Computed values

At the PBE level, HfCa4N4 [P-1, #2] shows a cell volume per atom of 17.0 Å³ per atom. According to r2SCAN, MnZn [Pmma] has a cell volume per atom of 14.1 Å³ per atom. In the lab, MnZn (Pm-3m) shows a volume of 14.47 Å³/atom (diffraction). According to r2SCAN, CuSi4P3 [Cc, #9] has a cell volume per atom of 18.4 Å³ per atom. According to r2SCAN, ZrSiSb [Cmcm, #63] has a cell volume per atom of 20.7 Å³ per atom.